Computed values

orthorhombic strontium zincate (SrZnO2) in Pnma; DFT-PBE; volume: 14.2 A^3/atom; vs experiment: volume = 13.90 Å³/atom (diffraction)
Ag2SrSiS4 in I222; r2SCAN+rVV10; volume: 21.6 A^3/atom
monoclinic TiCr2O6 in P21; r2SCAN+rVV10; volume: 9.8 A^3/atom
monoclinic RhNa5O4 in C2/m; DFT-r2SCAN; volume: 14.2 A^3/atom
monoclinic HoNa3Cl6 in P21/c; r2SCAN+rVV10; volume: 24.0 A^3/atom; vs experiment: volume = 25.39 Å³/atom (293 K, diffraction)
hexagonal Be5Zr in P6/mmm, spin-paired calculation; DFT-r2SCAN; volume: 10.4 A^3/atom
V3OS in Cmcm; DFT-PBE; volume: 11.2 A^3/atom
tetragonal CrCl in P4/nmm; r2SCAN+U; volume: 21.6 A^3/atom
hexagonal Re2B in P63/mmc; DFT-r2SCAN; volume: 12.0 A^3/atom
VCl2 in Pmma; r2SCAN+U; volume: 22.6 A^3/atom
rhombohedral BiPoF in R3m; r2SCAN+rVV10; volume: 30.1 A^3/atom
tetragonal Ru4FeTiGe2 in I41/amd; r2SCAN+rVV10; volume: 13.4 A^3/atom